Calculated properties

| formula | symmetry | case | theory | remark | result | measured |
|---|---|---|---|---|---|---|
| Fe2ZnSi | P4/mmm | - | PBEsol+SOC | - | magnetic moment 0.34 μB per atom | - |
| TaRh2Co | Ama2 | - | DFT-PBEsol | - | E_f -0.45 eV atom⁻¹ | - |
| stannite Cu2CdSnS4 | I-42m | [110] axis strained by +1%, remaining dimensions unchanged | DFT (LDA) | - | calculated E_gap 0.00 eV | unstrained Cu2CdSnS4 (tetragonal, I-42m): band gap 1.39 eV |
| MnIrCoAl | P4/nmm | uniaxial [001] strain of +1.6% | DFT-PBEsol | - | mean transverse normal strain -0.581 % | - |
| K2PtI6 | P4/mnc | - | HSE06@PBE | - | calculated E_gap 1.35 eV | band gap 1.36 eV (powder) |
| Au2CuIn | Pmmn | - | PET-OMAD-S (machine-learned potential) | - | lowest q = 0 optical phonon frequency ν_opt (minus sign if imaginary) 44.38 cm-1 | - |
| Ba3PbO5 | P-43m | - | DD-RSH-CAM | - | calculated E_gap 2.63 eV | - |
| Al4ZrGeS10 | Amm2 | -1% biaxial strain in the (100) plane | PET-OMAD-S (machine-learned potential) | - | volume 20.2 Å3/atom | - |
| SrRh2Se6 | P-31m | - | DFT-PBEsol | - | E_f -0.57 eV atom⁻¹ | - |
| MgAg2SiTe4 | I-42m | uniaxial [110] strain of -0.5% | M08-SO | - | calculated lowest direct bandgap 2.999 eV | - |
| Co6Ga5Ge | Cmmm | ferromagnetic order | DFT-PBEsol | - | D(E) averaged from about 0.4 eV below to about 0.4 eV above EF 0.583 states/eV per atom; spin polarization near EF 20.24 %; largest local magnetic moment (spin contribution) 0.375 μ_B | - |
| Cd3Mg2Te5 | R3m | (0001) in-plane biaxial strain of +0.8% | DFT-r2SCAN | - | volume 35.0 Å3/atom | - |
| Ta4Co7Ag | R-3m | - | PBEsol+DMFT | - | highest long-lived on-site d-electron moment in the paramagnetic (PM) phase 0.321 μ_B; largest equal-time local magnetic moment of any d shell 1.509 μ_B; quasiparticle mass renormalisation 1.412 | - |
| Mn3Al2Ge | Cmmm | - | DFT (LDA) | - | magnetic moment 1.13 μB per atom | - |
| ScAl3N4 | P-43m | - | DFT-r2SCAN | - | volume 11.4 Å3/atom | - |
| SrZnAsH | R-3m | - | DFT-r2SCAN | - | calculated lowest direct bandgap 1.900 eV | - |
| Sr2Pd2TeSeO12 | C2 | - | DFT-PBEsol | - | directionally averaged hole effective mass (harmonic mean) 3.857 mₑ; arithmetic mean of the Voigt and Reuss shear moduli 47.98 GPa; E_VRH 125.0 GPa; Poisson's ratio (Voigt–Reuss–Hill average) 0.302; longitudinal wave speed cL in a polycrystal 5.616 km s⁻¹ | - |
| Mo2O3 | R-3c | uniaxial [11-20] strain of +1% | DFT-r2SCAN | - | c-axis length 16.78 Å; ρ 7.552 g cm⁻³; average distance from each atom to its closest neighbor 2.051 Å; minimum distance from O to its nearest neighbors 2.051 Å; first-shell O bond distance (max.) 2.134 Å; mean transverse normal strain -0.285 % | - |
| Cu2SnTe3 | Imm2 | - | r²SCAN+SOC | doubtful: it includes the strain energy of another functional's geometry | E_f -0.17 eV atom⁻¹ | Cu2SnTe3 (phase not stated): formation enthalpy -118.7 kJ/mol (298 K, EMF) |
| Cu2GaScS4 | I-4 | - | MACE-MPA-0 (machine-learned potential) | without LO-TO splitting | highest-frequency Γ mode without LO–TO splitting 333 cm-1 | - |
| Ba2WCuO6 | I4/mmm | biaxially strained by +2% in the (001) plane, cell otherwise fixed | DFT-HSE06 | - | calculated E_gap 2.72 eV | - |
| Au2CuSb4 | R-3m | - | r²SCAN+rVV10 | - | calculated E_gap 0.00 eV | - |
| In2Al3P3S3 | Pmm2 | - | PET-OMat-S (machine-learned potential) | - | volume 23.9 Å3/atom | - |
| ilmenite-type NiTiO3 | - | external pressure of 8 GPa | rigid-ion Morse (force field) | - | volume 10.0 Å3/atom | NiTiO3 (R-3) at ambient pressure: volume 10.11 Å³/atom (diffraction) |